DFT results

Calculations on a 2D sheet of VSn₂S₆ (biaxially strained in plane by +2%) with GGA-PBEsol (remark: doubtful) yield a DOS within ~0.2 eV of EF of 0.432 states/eV per atom, a ΔE vs. the undeformed cell of 7.802 meV per atom and an average in-plane stress σ2D (+ tensile, − compressive) of 1.649 N/m. Calculations on CoNiZnSn (P4mm, #99) (+2.4% (001) biaxial strain, out-of-plane dimension fixed) with GGA-PBE yield a DOS within ~0.2 eV of EF of 0.584 states/eV per atom, a spin polarization near the Fermi level of 7.15 %, a largest local magnetic moment (spin contribution) of 0.777 Bohr magnetons, a ΔE vs. the undeformed cell of 13.34 meV per atom and an average in-plane normal stress (+ tensile, − compressive) of 6.176 GPa. Calculations on CoPtNi₂Si₄ (Pm, #6) (uniaxially strained by +1% along [001]) with optB88-vdW yield a DOS within ~0.2 eV of EF of 0.280 states/eV per atom. With r2SCAN meta-GGA, we obtain for Ca₇La (P6̄m2, #187) a DOS within ~0.2 eV of EF of 1.439 states/eV per atom. Calculations on VTaCSi (R3m) with DFT-LDA yield a DOS within ~0.2 eV of EF of 0.910 states/eV per atom and a mean magnitude of the group velocity on the Fermi surface of 3.448 10⁵ m/s. With DFT-LDA, we obtain for AlCu (P4/mmm, #123) a DOS within ~0.2 eV of EF of 0.288 states/eV per atom, a mean magnitude of the group velocity on the Fermi surface of 8.836 10⁵ m/s, a Drude ħω_p (rms average over x, y and z) of 7.907 eV, a ħω_p,ab of 7.362 eV, a Drude plasma energy ħω_p along the c axis of 8.897 eV and a mean ρ0 × λ over crystal directions of 8.683 10⁻¹⁶ Ω m². Calculations on InAl (R3̄m, #166) (8 GPa) with GGA-PBEsol yield a DOS within ~0.2 eV of EF of 0.399 states/eV per atom and a mean magnitude of the group velocity on the Fermi surface of 14.28 10⁵ m/s. Calculations on TaTe₂ (P6₃/mmc, #194) with r2SCAN+D3(BJ) yield a DOS within ~0.2 eV of EF of 0.879 states/eV per atom. Calculations on HgCdSTe (R3m, #160) (lattice parameters set to HgZnSTe values) with DFT-LDA yield a DOS within ~0.2 eV of EF of 0.048 states/eV per atom. Calculations on Fe (Fm3̄m, #225) with GGA-PBEsol (remark: doubtful) yield a DOS within ~0.2 eV of EF of 1.597 states/eV per atom, a mean magnitude of the group velocity on the Fermi surface of 3.785 10⁵ m/s, a Hill shear modulus of 196.8 GPa, an E_Hill of 488.8 GPa, an elastic constant C11 of 472.1 GPa and an elastic constant C12 of 237.9 GPa. When Fe (phase not stated) is measured, the Young's modulus is 205 GPa (polycrystal, average). When Fe (α, bcc, Im-3m) is measured, the shear modulus is 84 GPa. Calculations on SbB₃N₄ (P6̄m2, #187) with DFT-LDA yield a DOS within ~0.2 eV of EF of 0.278 states/eV per atom. Calculations on CaMn₂Se₃ (P3̄m1, #164) with GGA-PBEsol (remark: not the ground state) yield a DOS within ~0.2 eV of EF of 0.340 states/eV per atom, a spin polarization near the Fermi level of 27.83 % and a largest local magnetic moment (spin contribution) of 4.163 Bohr magnetons. With GGA-PBEsol, we obtain for A15 Nb₃Pt a DOS within ~0.2 eV of EF of 1.208 states/eV per atom. With GGA-PBE, we obtain for Hf₃VCN₃ (I4mm, #107) (+1% (001) biaxial strain, out-of-plane dimension fixed) (remark: doubtful) a DOS within ~0.2 eV of EF of 0.465 states/eV per atom, a ΔE vs. the undeformed cell of 4.555 meV per atom and an average in-plane normal stress (+ tensile, − compressive) of 6.357 GPa. With DFT-LDA, we obtain for MnMg (Pm-3m) (remark: not the ground state; doubtful) a DOS within ~0.2 eV of EF of 0.855 states/eV per atom, a mean magnitude of the group velocity on the Fermi surface of 3.095 10⁵ m/s and a spin polarization near the Fermi level of -33.54 %. With GGA-PBE, we obtain for Mn₆InZnN₂ (P4/mmm, #123) a DOS within ~0.2 eV of EF of 0.725 states/eV per atom, a spin polarization near the Fermi level of -17.95 % and a largest local magnetic moment (spin contribution) of 1.850 Bohr magnetons. In experiments on Mn6InZnN2 (alloy, Pm-3m), the ordered moment is 2.49 μB (for Mn, 10 K, neutron powder diffraction).